{"formula": "ZnGaSnBi3", "sg": "Imm2", "case": "+2.25% shear strain between [001] and [100]", "xc": "HSE06", "N(E) within ~0.2 eV of E_F [states/eV per atom]": 0.072, "energy relative to the unstrained structure [meV per atom]": 1.368, "shear stress [GPa]": 0.574}
{"formula": "tetradymite-type Bi2Te2Se", "case": "+3% uniaxial strain along [11-20]", "xc": "HSE06+D3", "calculated E_gap [eV]": 0.48, "experiment": "unstrained Bi2Te2Se (kawazulite, rhombohedral tetradymite-type, R-3m): band gap = 0.28 eV (295 K, infrared transmission)"}
{"formula": "CuNa5N2", "sg": "I4/mmm, #139", "case": "at 4 GPa", "xc": "HSE06", "remark": "doubtful", "calculated E_gap [eV]": 0.29}
{"formula": "ReTi2Se2Te4", "sg": "P3m1, #156", "xc": "rVV10", "N(E) within ~0.2 eV of E_F [states/eV per atom]": 0.666, "spin polarisation in the vicinity of the Fermi level [%]": 27.15, "maximum atom-resolved spin moment [μ_B]": 0.391}
{"formula": "AgRh5", "sg": "Cmmm, #65", "xc": "r2SCAN", "bulk modulus [GPa]": 236}
{"formula": "ordered In0.625Ga0.375Te", "sg": "P3m1, #156", "xc": "rSCAN", "remark": "doubtful: it includes the strain energy of another functional's geometry", "ΔH_f [eV per atom]": -0.44}
{"formula": "Mn3NP", "sg": "Cmcm, #63", "case": "spins ferromagnetic", "xc": "r2SCAN+rVV10", "magnetic moment [μB/atom]": 1.63}
{"formula": "Ag2Pd3", "sg": "P4/mmm, #123", "xc": "HSE06", "V/N [Å³/atom]": 15.9}